First-principles data

| crystal | symmetry | system | theory | remark | result | measured |
|---|---|---|---|---|---|---|
| AlScN2 | Cm | - | DFT-LDA | - | electron effective mass 0.22 m_0 | - |
| AlCo2Ge | Fm-3m | - | HSE | - | calculated Eg 0.00 eV | - |
| Co3Zn2Sn | P-3m1 | - | GGA-PBEsol | - | average volume per atom 12.4 Å³ per atom | - |
| NbSi5C6 | P-4m2 | - | GFN1-xTB (tight binding) | - | density of states within about 0.4 eV of the Fermi energy 0.322 states/eV per atom; Hill shear modulus 94.59 GPa; Hill-averaged Young's modulus 241.4 GPa; stiffness matrix element C11 343.8 GPa; stiffness matrix element C12 67.49 GPa; stiffness matrix element C13 128.6 GPa | - |
| YbScRh2Te2 | P-4m2 | +1% biaxial strain in the (001) plane, other dimensions held | GGA-PBEsol | doubtful: two programs disagree under PBEsol | density of states within about 0.2 eV of the Fermi energy 0.580 states/eV per atom; ΔE vs. the undeformed cell 2.957 meV/atom | - |
| Ta2C | I4/mcm | on the lattice of Ta2B | r²SCAN | - | density of states within about 0.2 eV of the Fermi energy 0.445 states/eV per atom | - |
| CoTi6S2 | P-62m | - | rMS-RPBEl | - | density of states within about 0.2 eV of the Fermi energy 0.620 states/eV per atom | - |
| C2H6P10S2 | P-1 | - | HSE06+D3(BJ) | - | E_f 0.16 eV/atom | - |
| C20H16Br2 | P-1 | - | PET-OMat-S+D3(BJ) (machine-learned potential) | - | average volume per atom 10.3 Å³ per atom | volume 10.60 Å³/atom (133 K, diffraction) |
| paraelectric thiourea (CH4N2S) | - | under 6 GPa pressure | PET-OMat-S+D3(BJ) (machine-learned potential) | - | average volume per atom 8.2 Å³ per atom | CH4N2S (Pnma) at ambient pressure: volume 11.27 Å³/atom (diffraction) |
| Zn5CdS6 | R3 | uniaxially strained by +3% along [11-20] | SOGGA | - | electron effective mass 0.15 m_0 | - |
| Ge3SnS2Se2 | Pmm2 | - | GGA-PBEsol | doubtful: it relaxed to a cell whose proportions differ from the given one's by over 8% | average volume per atom 21.7 Å³ per atom | - |
| Sn2PdSc | P4/nmm | - | PET-OMat-S (machine-learned potential) | - | bulk modulus B 71 GPa | - |
| SnPd2Sb | Amm2 | - | DFT-LDA | - | calculated Eg 0.00 eV | - |
| Mo2HfN2 | Immm | - | r²SCAN | - | E_f -0.74 eV/atom | - |
| SrBi2S4 | R-3m | - | DFT-LDA | doubtful: it includes the strain energy of another functional's geometry | relative total energy (R3m phase taken as zero) -159.5 meV/atom | - |
| InCrTe4 | P2/m | -4.5% strain along [010], no Poisson relaxation | PBEsol+DMFT | - | maximum long-time d-shell magnetic moment in the paramagnetic phase 2.894 μ_B; maximum equal-time d-shell moment 3.205 μ_B | - |
| C2HgN2Se2 | C2/m | - | r2SCAN+D3(BJ) | - | hole effective mass (harmonic mean over directions) 0.981 m_0 | - |
| AlGd3O | P-4m2 | under 6 GPa pressure | HSE | - | density of states within about 0.4 eV of the Fermi energy 0.400 states/eV per atom; largest atomic spin magnetic moment 7.087 μ_B | - |
| SnNbSe4 | - | nanosheet | DFT-LDA | - | work function 5.68 eV | - |
| Ni7Hf | P-6m2 | shear strain of +3.6% between the [1-100] and [0001] directions | MACE-MPA-0 (machine-learned potential) | - | ΔE vs. the undeformed cell 2.657 meV/atom; shear stress 1.963 GPa | - |
| Mn5Mo2 | I4/mmm | - | PET-OMat-S (machine-learned potential) | - | Hill shear modulus 66.10 GPa; Hill-averaged Young's modulus 171.5 GPa; stiffness matrix element C11 209.9 GPa; stiffness matrix element C12 142.4 GPa; stiffness matrix element C13 93.15 GPa; stiffness matrix element C33 201.0 GPa | - |
| Ir7Nb5 | Pmm2 | +1.2% biaxial strain parallel to (001) | r²SCAN | - | density of states within about 0.4 eV of the Fermi energy 0.802 states/eV per atom; ΔE vs. the undeformed cell 6.783 meV/atom; average in-plane stress (tensile positive) 5.564 GPa | - |
| CoIrSc2 | I41/amd | - | PET-OMat-S (machine-learned potential) | - | shear sound speed (polycrystalline) 2.720 km/s; Debye temperature derived from elastic moduli 357.8 K | - |
| W3S2Se2Te2 | P3m1 | -3% biaxial strain in the (0001) plane | r2SCAN+D3(BJ) | - | average volume per atom 20.7 Å³ per atom | - |
| ZnFe4Ti | F-43m | +1.6% biaxial strain parallel to (110) | GGA-PBEsol | doubtful | average volume per atom 12.2 Å³ per atom | - |
| Ti2Hf2N | Cmmm | - | optB86b-vdW | - | density of states within about 0.2 eV of the Fermi energy 0.715 states/eV per atom | - |
| Pb5Mg2S5Se2 | Cm | - | SevenNet-l3i5 (machine-learned potential) | - | E_f -0.75 eV/atom | - |
| cesium lead bromide (CsPbBr3) | I4/mcm | - | HSE | - | crystallographic density Dx 4.666 g/cc; average nearest-neighbor distance ⟨dNN⟩ 3.157 Å; unit cell dimension a 8.270 Å; unit-cell edge length c 12.07 Å; d_min(Pb–any atom) 3.008 Å | CsPbBr3 (orthorhombic, Pnma): density 4.87 g/cm³ (300 K) |
| Sr2OsBiO6 | R-3 | - | MACE-MPA-0 (machine-learned potential) | - | bulk modulus B 123 GPa | - |
| Ni2PtCo2Cu3 | Fmmm | - | r²SCAN | - | bulk modulus B 193 GPa | - |
| Li7Ni2 | P-31m | - | DFT-LDA | doubtful: it includes the strain energy of another functional's geometry | E_f 0.10 eV/atom | - |